{"compound": "Ga2GeS", "space_group": "I-42d", "method": "HSE", "average volume per atom [Å^3/atom]": 22.3}
{"compound": "NaCuMn4Te6", "space_group": "Cm", "method": "r²SCAN", "average volume per atom [Å^3/atom]": 31.4}
{"compound": "hexagonal Mn3Ge", "space_group": "P63/mmc", "method": "r²SCAN", "average volume per atom [Å^3/atom]": 13.7}
{"compound": "Mn2ZrAl", "space_group": "Fm-3m", "method": "r²SCAN", "average volume per atom [Å^3/atom]": 16.1}
{"compound": "Cs2InSnF6", "space_group": "Fm-3m", "method": "GGA-PBEsol", "average volume per atom [Å^3/atom]": 20.1}
{"compound": "Rh2O3(II)-type chromia", "method": "r2SCAN+U", "average volume per atom [Å^3/atom]": 9.4, "experiment": "Cr2O3 (R-3c): volume = 9.65 Å³/atom (diffraction)"}
{"compound": "K2BaO", "space_group": "Cmcm", "method": "r²SCAN", "average volume per atom [Å^3/atom]": 49.7}
{"compound": "Hf3Ni3Sb4", "space_group": "I-43d", "method": "HSEsol", "average volume per atom [Å^3/atom]": 17.9}
{"compound": "Os2Ir3", "space_group": "R-3m", "method": "revTPSS", "average volume per atom [Å^3/atom]": 14.0}
{"compound": "HfTa2Sb", "space_group": "Cmcm", "system": "spin-restricted", "method": "r²SCAN", "average volume per atom [Å^3/atom]": 19.9}
{"compound": "SbAsS3", "space_group": "Cmc21", "method": "rev-vdW-DF2", "average volume per atom [Å^3/atom]": 24.0}
{"compound": "BaGe3", "space_group": "P63/mmc", "method": "r²SCAN", "average volume per atom [Å^3/atom]": 26.1}
{"compound": "NaBiTeO6", "space_group": "P312", "method": "r²SCAN", "average volume per atom [Å^3/atom]": 14.1}
{"compound": "ε-bismuth oxide", "space_group": "Pccn", "method": "r2SCAN+rVV10", "average volume per atom [Å^3/atom]": 17.3, "experiment": "volume = 17.62 Å³/atom (293 K, diffraction)"}
{"compound": "Sr3Hg3Sb4", "space_group": "I-43d", "method": "r2SCANh", "average volume per atom [Å^3/atom]": 29.6}
{"compound": "SiB4O8", "space_group": "I-4", "method": "r²SCAN", "average volume per atom [Å^3/atom]": 13.4}
{"compound": "CsNa3Ga4Sb16", "space_group": "Pm", "method": "r2SCAN+rVV10", "average volume per atom [Å^3/atom]": 31.6}
{"compound": "WMn2B4", "space_group": "Immm", "method": "r²SCAN", "average volume per atom [Å^3/atom]": 8.5}
{"compound": "MnCoNi6", "space_group": "Fm-3m", "method": "r²SCAN", "average volume per atom [Å^3/atom]": 10.9}
{"compound": "K4MgS3", "space_group": "C2/m", "method": "HSE", "average volume per atom [Å^3/atom]": 29.3}
{"compound": "InMoO3", "space_group": "R-3", "method": "HSE", "average volume per atom [Å^3/atom]": 12.2}
{"compound": "BaTaN2", "space_group": "P4/nmm", "method": "GGA-PBEsol", "average volume per atom [Å^3/atom]": 16.7}
{"compound": "CoAl6", "space_group": "Cmcm", "method": "r²SCAN", "average volume per atom [Å^3/atom]": 14.7}
{"compound": "InWO4", "space_group": "C2/m", "method": "GGA-PBEsol", "average volume per atom [Å^3/atom]": 11.9}